Crystal; Symmetry; System; expt.; Theory; Remark; Result
monazite-type lanthanum arsenate; -; -; -; HSE06, of the electrons alone, at long wavelengths; -; "birefringence 0.056; refractive index 1.839"
CsB3C2N2; P-6; (0001) surface; -; r2SCAN meta-GGA; -; surface energy 0.34 J/m²
K2W7S16; Pc; -; -; r2SCAN+rVV10; -; volume 25.1 Å³ per atom
w-boron nitride; P6_3mc; -; BN (hexagonal layered, P63/mmc): smallest direct gap = 6.36 eV (film, 300 K, photocurrent excitation spectroscopy); r2SCAN meta-GGA; -; calculated least direct gap 8.99 eV
SrZr3N4; R-3m; -; -; r2SCAN meta-GGA; -; volume 13.2 Å³ per atom
Mn3Ge; P42/n; -; Mn3Ge (D0_22, I4/mmm): saturation moment per atom = 0.23 μB (298 K, composition Mn3.4Ge); r2SCAN meta-GGA; -; net magnetic moment 0.00 μB per atom
Rb7CuPu8Cl48; P3; -; -; r2SCAN+U; -; "density 3.36 g/cm³; energy above competing phases 72 meV/atom"
ScAlO3 (scandium aluminate); R3c; -; -; r2SCAN meta-GGA; -; flatness of the equilibrium shape 1
Mg5Bi2Se2; I-42d; -; -; r2SCAN+rVV10; -; "density 4.54 g/cm³; energy above competing phases 42 meV/atom; cohesive energy 2.96 eV/atom"
Rb4NaVWO4F8; Cm; -; -; r2SCAN+rVV10; -; formation energy -2.91 eV per atom
GeSeS; P2_1/c; (1 0 0) surface; -; r2SCAN+rVV10; -; ionization potential 6.27 eV
KBa7Sr7Cm(O2)16; P1; -; -; HSE06 hybrid DFT; -; calculated band gap 4.68 eV
InBr (indium(I) bromide); Cmcm; -; volume = 32.67 Å³/atom (diffraction); optB86b-vdW; -; volume 31.7 Å³ per atom
Ru5Al8; I4/mmm; -; -; r2SCAN meta-GGA; -; formation energy -0.77 eV per atom
Cs11NaMg2Ge16; P2_1; -; -; HSE06 hybrid DFT; -; "calculated least direct gap 2.03 eV; calculated band gap with spin-orbit coupling 1.94 eV"
KHf4N5; R-3m; -; -; r2SCAN meta-GGA; -; "density 10.57 g/cm³; energy above competing phases 23 meV/atom; cohesive energy 6.73 eV/atom; states at Fermi level 0.15 per eV per atom"
Ba5Sc2Hf2O11F2; I4/mmm; -; -; HSE06 hybrid DFT; -; calculated least direct gap 5.45 eV
CrFeCo2; Ama2; -; -; r2SCAN meta-GGA; -; formation energy 0.13 eV per atom
Ta36SnSi17C18; P-6m2; -; -; r2SCAN meta-GGA; -; volume 13.8 Å³ per atom
KGdHfO4; P-42_1m; -; -; HSE06 hybrid DFT; -; calculated least direct gap 5.35 eV
ordered WSe1.5S0.5; Pnma; -; -; r2SCAN meta-GGA; -; calculated band gap 1.30 eV
SrLaInS4; Pnma; -; -; r2SCAN meta-GGA; -; "shear modulus 23 GPa; Young's modulus 62 GPa"
In2GaAlP4; P-42c; -; -; r2SCAN meta-GGA; -; "density 4.09 g/cm³; energy above competing phases 14 meV/atom; cohesive energy 3.59 eV/atom"
ordered PdTe1.5S0.5; P2_1; -; -; r2SCAN+rVV10; -; "density 6.95 g/cm³; energy above competing phases 72 meV/atom; cohesive energy 3.52 eV/atom"
Li3VO4 (lithium orthovanadate); P-43m; -; Li3VO4 (Pmn21): volume = 10.65 Å³/atom (diffraction); r2SCAN+rVV10; -; volume 10.3 Å³ per atom
Ge4Si4B9As8N9; P3m1; (10-13) surface; -; r2SCAN meta-GGA; perhaps lowered by a distortion; surface energy 1.05 J/m²
La4Zn3O9; Pnma; -; -; r2SCAN+U; -; "shear modulus 50 GPa; Young's modulus 130 GPa"
CeGaO3; Pnma; interstitial H; -; r2SCAN+U; -; "volume that one added H atom takes up 2.1 Å³; change of the cell's net moment with one H atom added -4.92 μB"
Ni2Sn; P63/mmc; (10-12) surface, no spin; -; r2SCAN meta-GGA; -; surface energy 1.20 J/m²
K7AsS2; I4/mmm; -; -; HSE06+D3; -; calculated band gap 1.27 eV
Mg6Zr2C; P-3m1; -; -; r2SCAN meta-GGA; -; volume 21.3 Å³ per atom
BaCO3 (barium carbonate); R3m; -; BaCO3 (witherite, Pnma): formation enthalpy = -1219 kJ/mol (298 K); r2SCAN+rVV10; -; formation energy -2.48 eV per atom